1. Pb2ZrTiO6 (Pmm2), -0.75% biaxial strain in the (001) plane: PBEsol unit-cell parameter a 3.978 Å, unit-cell parameter b 7.874 Å, cell parameter along the c axis 4.331 Å, density ρ 7.952 g/cm³, average nearest-neighbor distance 2.028 Å, minimum distance from O to its nearest neighbors 1.757 Å
2. tetragonal perovskite PTO, -1% (001) biaxial strain: PBEsol unit-cell parameter a 3.836 Å, density ρ 7.879 g/cm³, average nearest-neighbor distance 1.988 Å, minimum distance from Pb to its nearest neighbors 2.490 Å, longest center-to-vertex distance in the Pb coordination polyhedron 2.774 Å, out-of-plane strain ε_⊥ for the (001) orientation 3.596 %; vs measured: unstrained PbTiO3 (P4mm): density = 7.96 g/cm³; unstrained PbTiO3 (tetragonal perovskite, P4mm): a = 3.902, c = 4.156 Å (single crystal, 298 K, neutron diffraction)
3. lanthanum yttrium ruthenium antimonide LaYRu4Sb4 (C2/m, no. 12): PBE unit-cell parameter a 11.93 Å, unit-cell parameter b 4.437 Å, cell parameter along the c axis 8.868 Å, density ρ 8.532 g/cm³, average nearest-neighbor distance 2.746 Å, lattice angle β of the conventional cell 111.8 degrees
4. ScVNbO6 (P-1): PBE+U unit-cell parameter a 5.004 Å, unit-cell parameter b 5.367 Å, cell parameter along the c axis 7.699 Å
5. AgCuS (silver copper sulfide) (Cmcm, no. 63): LDA unit-cell parameter a 3.837 Å, unit-cell parameter b 6.721 Å, cell parameter along the c axis 7.894 Å, density ρ 6.638 g/cm³, average nearest-neighbor distance 2.282 Å; vs measured: a = 4.06, b = 6.66, c = 7.99 Å (diffraction, on the paper's own axes), density = 6.194 g/cm³ (stromeyerite, X-ray density)
6. SnGe2 (P-6m2), -1% biaxial strain in the (0001) plane: PBE unit-cell parameter a 4.229 Å, cell parameter along the c axis 21.23 Å, density ρ 5.332 g/cm³, average nearest-neighbor distance 2.556 Å, minimum distance from Ge to its nearest neighbors 2.492 Å, longest center-to-vertex distance in the Ge coordination polyhedron 2.694 Å
7. CsPbBr3 (cesium lead tribromide) (Pnma, no. 62): LDA unit-cell parameter a 9.435 Å, unit-cell parameter b 4.476 Å, cell parameter along the c axis 16.24 Å, density ρ 5.615 g/cm³, average nearest-neighbor distance 3.047 Å; vs measured: a = 5.874 Å (perovskite, on the paper's own axes), density = 4.87 g/cm³ (orthorhombic, 300 K)
8. Mg2CoMnO5 (Ima2): PBE+U unit-cell parameter a 13.85 Å, unit-cell parameter b 5.230 Å, cell parameter along the c axis 5.271 Å
9. Mn-Fe-Ni compound MnFeNi2 (C2/m, no. 12), +2% axial strain in the [100] direction: PBE (remark: not the ground state) unit-cell parameter a 8.573 Å, unit-cell parameter b 2.507 Å, cell parameter along the c axis 4.322 Å, density ρ 8.305 g/cm³, average nearest-neighbor distance 2.494 Å, minimum distance from Mn to its nearest neighbors 2.498 Å
10. La-Cr-In compound La4CrIn (F-43m, no. 216): PBE unit-cell parameter a 14.42 Å
11. Mn2Fe3 (Fmmm), -1.2% uniaxial strain along [010]: PBEsol unit-cell parameter a 2.794 Å, unit-cell parameter b 3.873 Å, cell parameter along the c axis 19.75 Å, density ρ 8.623 g/cm³, average nearest-neighbor distance 2.380 Å, minimum distance from Mn to its nearest neighbors 2.369 Å
12. ScNbO4 (P-4m2), at 2 GPa: PBE unit-cell parameter a 3.505 Å, cell parameter along the c axis 5.227 Å, density ρ 5.219 g/cm³, average nearest-neighbor distance 2.011 Å, minimum distance from O to its nearest neighbors 1.973 Å, longest center-to-vertex distance in the O coordination polyhedron 2.049 Å
13. bismuth zirconium tungsten oxide Bi2ZrWO8 (C2, no. 5), +1.2% (010) biaxial strain: PBEsol unit-cell parameter a 7.189 Å, unit-cell parameter b 11.09 Å, cell parameter along the c axis 5.185 Å, density ρ 8.471 g/cm³, average nearest-neighbor distance 2.010 Å, minimum distance from Zr to its nearest neighbors 2.009 Å
14. Al8C3Si3 (Cm, no. 8), +3% (001) biaxial strain: PBEsol unit-cell parameter a 19.75 Å, unit-cell parameter b 3.583 Å, cell parameter along the c axis 6.053 Å, density ρ 2.633 g/cm³, average nearest-neighbor distance 2.140 Å, minimum distance from Si to its nearest neighbors 2.467 Å
15. orthorhombic NbPO5 (Pnma), +1% uniaxial strain along [100]: PBEsol unit-cell parameter a 11.45 Å, unit-cell parameter b 5.362 Å, cell parameter along the c axis 6.694 Å, density ρ 3.295 g/cm³, average nearest-neighbor distance 1.637 Å, minimum distance from P to its nearest neighbors 1.529 Å; vs measured: NbPO5 (Pnma): a = 11.304, b = 5.316, c = 6.64 Å (diffraction, on the paper's own axes)
16. titanium tantalum niobium carbide TiTaNbC3 (P3m1, no. 156): LDA unit-cell parameter a 3.096 Å, cell parameter along the c axis 7.551 Å, density ρ 9.478 g/cm³, average nearest-neighbor distance 2.176 Å, minimum distance from Ti to its nearest neighbors 2.154 Å, longest center-to-vertex distance in the Ti coordination polyhedron 2.173 Å
17. strontium titanium tin oxide Sr2TiSnO6 (P4/mmm, no. 123), at p = 4 GPa: r2SCAN unit-cell parameter a 5.598 Å, cell parameter along the c axis 3.973 Å, density ρ 5.838 g/cm³, average nearest-neighbor distance 2.122 Å, minimum distance from Sn to its nearest neighbors 1.987 Å, longest center-to-vertex distance in the Sn coordination polyhedron 2.026 Å
18. Pd-Au-Bi compound PdAuBi8 (C222, no. 21), -1% (100) biaxial strain: r2SCAN unit-cell parameter a 6.739 Å, unit-cell parameter b 12.73 Å, cell parameter along the c axis 6.756 Å, density ρ 11.32 g/cm³, average nearest-neighbor distance 2.938 Å, minimum distance from Au to its nearest neighbors 2.980 Å
19. CaGe2O5 (P-1, no. 2): PBE unit-cell parameter a 5.520 Å, unit-cell parameter b 5.594 Å, cell parameter along the c axis 6.985 Å, density ρ 4.646 g/cm³, average nearest-neighbor distance 1.861 Å, minimum distance from O to its nearest neighbors 1.774 Å; vs measured: c = 6.862 Å (powder X-ray diffraction, on the paper's own axes); CaGe2O5 (phase not stated): density = 4.86 g/cm³
20. ordered AlAs0.875Sb0.125 (Pmm2, no. 25): PBEsol unit-cell parameter a 4.064 Å, unit-cell parameter b 8.132 Å, cell parameter along the c axis 11.46 Å, density ρ 3.780 g/cm³, average nearest-neighbor distance 2.470 Å
21. Hg2ZnSeTe2 (I-4m2): PBE unit-cell parameter a 4.498 Å, cell parameter along the c axis 19.16 Å, density ρ 6.860 g/cm³, average nearest-neighbor distance 2.711 Å
22. barium aluminum lead oxide BaAl2PbO6 (R32, no. 155), at p = 12 GPa: PBE unit-cell parameter a 5.347 Å, cell parameter along the c axis 13.20 Å, density ρ 7.538 g/cm³, average nearest-neighbor distance 2.003 Å, minimum distance from Pb to its nearest neighbors 2.213 Å, longest center-to-vertex distance in the Pb coordination polyhedron 2.213 Å
23. ordered Hf0.25Ti0.75O2 (Immm, no. 71), +3.6% (001) biaxial strain: r2SCAN unit-cell parameter a 6.272 Å, unit-cell parameter b 6.797 Å, cell parameter along the c axis 6.531 Å, density ρ 5.369 g/cm³, average nearest-neighbor distance 2.003 Å, minimum distance from Ti to its nearest neighbors 1.980 Å
24. cubic rubidium zinc fluoride: PBEsol unit-cell parameter a 4.104 Å, density ρ 4.992 g/cm³, average nearest-neighbor distance 2.222 Å; vs measured: a = 4.11 Å (cubic perovskite, low-temperature phase)